DFT results

CdIn₂SiO₆ in P6̄m2, #187
functional: r2SCAN
V/N: 12.7 Å³ per atom

ordered InSe₀.₁₂₅S₀.₈₇₅ in P3m1, #156, at 0.5 GPa
functional: PBE+D3(BJ)
V/N: 26.1 Å³ per atom

Ca6TiO8 in Fm-3m
functional: PBEsol
V/N: 13.8 Å³ per atom

rock-salt TaC in Fm-3m, +0.75% biaxial strain in the (110) plane
functional: PBEsol
V/N: 11.0 Å³ per atom
expt.: unstrained TaC (Fm-3m): volume 11.04 Å³/atom (diffraction)

omeiite (OsAs₂)
functional: LAK
V/N: 17.6 Å³ per atom
expt.: volume 16.82 Å³/atom (diffraction)

dolomite-type SrB₂SnO₆, (0001) in-plane biaxial strain of +3%
functional: PBE
V/N: 12.7 Å³ per atom
expt.: unstrained SrB2SnO6 (R-3): volume 11.82 Å³/atom (diffraction)

ZrWGe₄ in P2, #3, (001) in-plane biaxial strain of +1%
functional: PBE
V/N: 17.0 Å³ per atom

Se2MoO9 in Cmmm, at 9 GPa
functional: PBEsol
V/N: 12.3 Å³ per atom

CoCu₅ in P4/mmm, #123
functional: PBE
V/N: 11.8 Å³ per atom

Al₄PAs₂Sb in Aem2, #39
functional: PET-MAD-S 1.6+D3(BJ) (machine-learned potential)
V/N: 23.5 Å³ per atom

Li₂AuSn in F4̄3m, #216, at 3 GPa
functional: optB88-vdW
V/N: 16.9 Å³ per atom
expt.: Li2AuSn (F-43m) at ambient pressure: volume 16.68 Å³/atom (diffraction)

Zr2Nb3N5 in R-3m
functional: r2SCAN
V/N: 11.2 Å³ per atom

Co₄HfZrSi₄ in C2/m, #12, uniaxial [100] strain of +1%
functional: PBE
V/N: 13.5 Å³ per atom

PbSnHfTiO₆ in F4̄3m, #216, at 6 GPa
functional: PBE
V/N: 12.8 Å³ per atom

KLaTi₂O₆ in Amm2, #38
functional: WC
V/N: 11.8 Å³ per atom

tetragonal La₂CoO₄ in I4/mmm, #139, (110) in-plane biaxial strain of +2%
functional: MACE-MPA-0 (machine-learned potential)
V/N: 14.0 Å³ per atom
expt.: unstrained La2CoO4 (Cmce): volume 13.50 Å³/atom (diffraction)